DFT results

In experiments on C10H2F4O2S (P-1), b = 7.638 Å (single crystal, 120 K, single-crystal X-ray diffraction, on the paper's own axes). C10H2F4O2S (space group P-1) (under an applied pressure of 1 GPa) was studied in r2SCAN+D3(BJ) (remark: doubtful: two programs disagree under rVV10), where its b-axis lattice constant equals 7.951 Å and its volume change equals -6.237 %. As measured, C10H8 (P21/c) has b = 5.933 Å (5 K, diffraction, on the paper's own axes). C10H8 (space group P21/c) was studied in r2SCAN+D3(BJ), where its b-axis lattice constant equals 5.871 Å, its unit-cell edge length c equals 7.978 Å, its mass density equals 1.291 g/cc, its average nearest-neighbor distance equals 1.120 Å and its interaxial angle β in the conventional cell equals 114.3 degrees. Within DFT-PBEsol, BaSrO4 (space group C2/m) (under an applied pressure of 16 GPa) is found to have a b-axis lattice constant of 4.957 Å, a unit-cell edge length c of 4.957 Å, a mass density of 6.141 g/cc, an average nearest-neighbor distance of 1.792 Å, a minimum first-shell coordination distance d_min of Ba of 2.450 Å and a maximum first-shell Ba–neighbour separation r_max of 2.585 Å. carbon dioxide-III (under an applied pressure of 0.5 GPa) was studied in HSE06+D3 (remark: doubtful: two programs disagree under rVV10), where its b-axis lattice constant equals 4.882 Å and its volume change equals -5.287 %. In experiments on C16H22O8 (P-1), a = 7.752, b = 9.354, c = 6.814 Å (293 K, X-ray diffraction, on the paper's own axes). C16H22O8 (space group P-1) was studied in rVV10, where its b-axis lattice constant equals 7.539 Å, its unit-cell edge length c equals 9.183 Å, its mass density equals 1.370 g/cc and its average nearest-neighbor distance equals 1.152 Å. Experiment gives C24H18N6 (P-1) a = 6.899, b = 8.655, c = 9.67 Å (single crystal, 298 K, single-crystal X-ray diffraction, on the paper's own axes). C24H18N6 (space group P-1) (under an applied pressure of 1.5 GPa) was studied in r2SCAN+D3(BJ), where its b-axis lattice constant equals 8.144 Å, its mass density equals 1.531 g/cc, its average nearest-neighbor distance equals 1.153 Å, its minimum first-shell coordination distance d_min of C equals 1.079 Å, its maximum first-shell C–neighbour separation r_max equals 1.489 Å and its volume change equals -8.938 %. Within DFT-r2SCAN, Al2W2O7 (space group C2/m) (remark: doubtful) is found to have a b-axis lattice constant of 7.101 Å, a unit-cell edge length c of 5.029 Å and a mean distance between the tungsten site and the 7 closest atoms of 2.102 Å. Experiment gives C28H22O2S4 (P21/c) a = 10.771, b = 5.514, c = 20.877 Å (single crystal, 293 K, single-crystal X-ray diffraction, on the paper's own axes). C28H22O2S4 (space group P2_1/c) (under an applied pressure of 0.5 GPa) was studied in r2SCAN+D3(BJ) (remark: doubtful: two programs disagree under rVV10), where its b-axis lattice constant equals 5.430 Å. Within DFT-r2SCAN, RbAg3I6 (space group Cmmm) (under an applied pressure of 6 GPa) (remark: doubtful) is found to have a b-axis lattice constant of 15.60 Å. HgGaCl4 (space group P-1) was studied in HSE06+D3 (remark: doubtful: two programs disagree under rev-vdW-DF2), where its b-axis lattice constant equals 6.719 Å. Within r2SCAN+D3(BJ), C18H16S2 (space group P2_1/c) (under an applied pressure of 3 GPa) (remark: doubtful: two programs disagree under rVV10) is found to have a b-axis lattice constant of 7.355 Å and a unit-cell edge length c of 7.408 Å. Sr2RuFeO6 (space group C2/m) (-1% uniaxial strain along [100]) was studied in DFT-HSE06, where its b-axis lattice constant equals 5.546 Å, its unit-cell edge length c equals 5.554 Å, its mass density equals 5.944 g/cc, its average nearest-neighbor distance equals 2.061 Å, its minimum first-shell coordination distance d_min of O equals 1.929 Å and its maximum first-shell O–neighbour separation r_max equals 2.002 Å. Measurements on C20H12N4S4 (C2/c) find a = 11.796, b = 8.562, c = 18.814 Å (single crystal, 293 K, single-crystal X-ray diffraction, on the paper's own axes). Within r2SCAN+D3(BJ), C20H12N4S4 (space group C2/c) (under an applied pressure of 1 GPa) is found to have a b-axis lattice constant of 8.486 Å, a mass density of 1.779 g/cc, an average nearest-neighbor distance of 1.252 Å, a minimum first-shell coordination distance d_min of S of 1.608 Å, a maximum first-shell S–neighbour separation r_max of 1.735 Å and a volume change of -6.581 %. Experimentally, C9H5F3MoO3 (P1) has a = 6.453, b = 6.544, c = 6.785 Å (single crystal, 123 K, single-crystal X-ray diffraction, on the paper's own axes). Within r2SCAN+D3(BJ), C9H5F3MoO3 (space group P1) is found to have a b-axis lattice constant of 6.466 Å, a unit-cell edge length c of 6.773 Å, a mass density of 2.120 g/cc, an average nearest-neighbor distance of 1.196 Å, a minimum first-shell coordination distance d_min of H of 1.077 Å and a maximum first-shell H–neighbour separation r_max of 1.078 Å. C3H3IN2O3 (space group P2_1/m) was studied in r2SCAN+D3(BJ) (remark: doubtful: two programs disagree under rVV10), where its b-axis lattice constant equals 6.500 Å. Experiment gives SbNO2F6 (Cmmm) a = 6.812, b = 7.352, c = 5.566 Å (150 K, X-ray diffraction, on the paper's own axes). SbNO2F6 (space group Cmmm) (under an applied pressure of 2 GPa) was studied in HSE06+D3 (remark: doubtful: two programs disagree under rev-vdW-DF2), where its b-axis lattice constant equals 6.762 Å and its volume change equals -10.42 %.